Calculated properties

compound	symmetry	case	expt.	theory	remark	cell volume per atom [Å^3/atom]
cubic tantalum telluride Ta3Te	Pm-3n, no. 223	-	-	r2SCAN+SOC	-	18.3
tetragonal aluminum tin selenide Al2SnSe	I-42d, no. 122	ε_biax = +3% in the (110) plane	-	vdW-DF2	-	31.9
rhombohedral AlAs3In3P	R3m, no. 160	uniaxially strained by +3% along [1-100]	-	MACE-MPA-0 (machine-learned potential)	-	27.5
tetragonal intermetallic Ta3Ni	P4/mmm, no. 123	-	-	PBEsol	-	15.9
monoclinic CK2N2	C2/m, no. 12	-	-	HSE06	-	18.3
hexagonal zirconium iridium germanide ZrIrGe	P-6m2, no. 187	-	-	vdW-DF-cx	-	16.6
monoclinic Ag2SSc2Se3	C2, no. 5	-	-	SG4	-	25.1
tetragonal intermetallic BaSr2Cd	I4/mmm, no. 139	-	-	PET-OMat-S (machine-learned potential)	-	47.2
ScAsO4	I41/a	-	-	r2SCAN	-	10.3
orthorhombic titanium tungsten ruthenium nitride TiW2RuN2	Imm2, no. 44	-	-	HISS	-	11.5
MnIn	P4/mmm	-	-	HSE06	doubtful	20.3
Ba2Sr2Pd	P4/mmm	-	-	AM05	-	44.0
ZrZnGa2	P4/mmm	at 1.5 GPa	-	HSE06	-	16.5
tetragonal lithium bismuth antimonide Li6BiSb	P4/mmm, no. 123	-	-	r2SCAN	-	18.0
monoclinic Au2ClCs2HRb2	P2/m, no. 10	-	-	HISS	-	41.0
rhombohedral Ge5SiSn4	R3m, no. 160	-	-	r2SCAN	-	27.2
tetragonal intermetallic VMo3	P4/mmm, no. 123	-	-	HSE06	-	14.8
zinc telluride ZnTe	-	uniaxially strained by +0.5% along [111]	unstrained ZnTe (F-43m): volume = 28.22 Å³/atom (diffraction)	bond-order (force field)	-	27.4
Mo2Rh	Fd-3m	-	-	r2SCAN	-	15.6
Zn4STe3	R3m	-	-	r2SCAN	-	26.3
rhombohedral magnesium cadmium zinc sulfide MgCdZnS3	R3m, no. 160	-	-	LDA	-	21.9
orthorhombic intermetallic La2TaNb3Ir4	C222, no. 21	-	-	HSE06	-	21.0
tetragonal intermetallic TaPt8	I4/mmm, no. 139	-	-	PET-OMat-S (machine-learned potential)	-	15.7
rhombohedral CaGeIn4S8	R3m, no. 160	-	-	HSE06	-	24.1
tetragonal AsO2Sc2	I4/mmm, no. 139	-	-	PBEsol	-	14.8
tetragonal Hg3SeTe2	I-4m2, no. 119	uniaxially strained by -0.75% along [100]	-	r2SCAN	-	33.4
cubic intermetallic Li2PtAl	F-43m, no. 216	-	volume = 13.47 Å³/atom (diffraction)	r2SCAN	-	13.6
GdCo2Ge2	I4/mmm	-	-	r2SCAN	not the ground state	15.7
trigonal AlAs2In5Sb4	P3m1, no. 156	-	-	PET-MAD-S 1.6 (machine-learned potential)	-	31.7
hexagonal cobalt nitride Co3N	P-6m2, no. 187	-	-	PBEsol	-	9.2
InGa5ScSb7	R3m	-	-	HSE06	-	30.8
NiSbSe	Pmn21	-	NiSbSe (P213): volume = 18.79 Å³/atom (diffraction)	rev-vdW-DF2	-	19.6